DFT results

Compound, Space group, System, Theory, Remark, Average volume per atom [A^3/atom], lab value
In4NAsSb2, R3m, -, DFT-LDA, -, 27.0, -
C15 ZrZn2, Fd-3m, at 6 GPa, DFT-LDA, -, 14.8, ZrZn2 (Fd-3m) at ambient pressure: volume 16.86 Å³/atom (diffraction)
hafnium titanium vanadium nitride (Hf2Ti2VN5), R-3m, -4.5% uniaxial strain along [11-20], DFT (PBE), -, 10.0, -
SrPt2 intermetallic, Fd-3m, -, PET-MAD-S 1.6 (machine-learned potential), -, 20.0, -
Ti3Co3SiGe2, P-6, -, MACE-MPA-0 (machine-learned potential), -, 13.5, -
MgPbSSe, R3m, -, PET-OMat-S (machine-learned potential), -, 23.8, -
GeSi2O6, C2, -1% uniaxial strain along [100], rigid-ion Morse (force field), -, 13.7, -
TaNbAsP, Imm2, -, MACE-MPA-0 (machine-learned potential), -, 16.5, -
Co3Pt3Al2 intermetallic, Fmmm, spins ferromagnetic, DFT (PBEsol), -, 13.0, -
Cu2ZnSnS4 (copper zinc tin sulfide), I-42m, +0.8% uniaxial strain along [001], DFT-LDA, -, 19.2, "unstrained Cu2ZnSnS4 (I-4): volume 20.02 Å³/atom (293 K, diffraction)"
Rb2CuSbCl6, P-3m1, -, PBE+D4, -, 28.1, -
niobium tungsten molybdenum selenide (NbW2MoSe8), Pmm2, +1.5% biaxial strain in the (010) plane, r²SCAN+D3(BJ), -, 21.3, -
iron tin lead silicide (Fe6SnPb2Si3), P3m1, -, PET-OMat-S (machine-learned potential), -, 15.7, -
Al3NAs2, I-4m2, -, DFT (r2SCAN), -, 17.7, -
LuScSi2O7, C2, -, SevenNet-0+D3(BJ) (machine-learned potential), -, 12.0, -
ZrTeO4, Cmmm, -, PET-MAD-S 1.6+D3(BJ) (machine-learned potential), -, 13.4, -
Ga3Al3N2P4, Cm, +0.8% biaxial strain in the (010) plane, SevenNet-0+D3(BJ) (machine-learned potential), -, 17.4, -
RbBF4, P4/mbm, -, DFT-LDA, doubtful: it relaxed to a cell whose proportions differ from the given one's by over 8%, 11.0, RbBF4 (Pnma): volume 15.61 Å³/atom (diffraction)
Co2PdNi2, R-3m, at 10 GPa, MACE-MPA-0 (machine-learned potential), -, 11.5, -
ordered Ta0.5Nb0.5C, R-3m, at 1.5 GPa, AM05, -, 11.0, -
WS2, I-42d, -, MACE-MPA-0 (machine-learned potential), -, 23.4, WS2 (R3m): volume 17.74 Å³/atom (diffraction)
ordered Ca0.5Sr0.5O, P4/mmm, -, DFT (PBE), -, 18.3, -
PdNi3 intermetallic, R-3m, no spin, DFT (PBE), -, 12.1, -
wurtzite indium(III) phosphide, P6_3mc, -, GFN1-xTB (tight binding), -, 26.7, InP (F-43m): volume 25.27 Å³/atom (diffraction)
B2 CoFe, -, -, WC, -, 11.0, volume 11.66 Å³/atom (diffraction)
ordered Ta0.25Nb0.75, Fm-3m, -2% biaxial strain in the (001) plane, PET-OMAD-S (machine-learned potential), -, 17.3, -
tungsten arsenide (WAs), P6_3mc, -, rev-vdW-DF2, -, 17.4, -
ruthenium iridium niobium oxide (RuIr2NbO8), Cmm2, -, DFT (PBE), -, 11.2, -
K2WO4, C2/m, +1.6% biaxial strain in the (001) plane, DFT (r2SCAN), -, 18.7, unstrained K2WO4 (C2/m): volume 18.36 Å³/atom (diffraction)
ordered W0.25Mo0.75N, P6_3mc, +2% biaxial strain in the (0001) plane, PET-MAD-S 1.6 (machine-learned potential), -, 10.3, -
titanium niobium nitride (TiNbN2), P4/mmm, -, PET-OMAD-S (machine-learned potential), -, 10.0, -
ZrN, P63/mmc, +1% uniaxial strain along [0001], PET-OMat-S (machine-learned potential), -, 12.2, unstrained ZrN (Fm-3m): volume 11.99 Å³/atom (diffraction)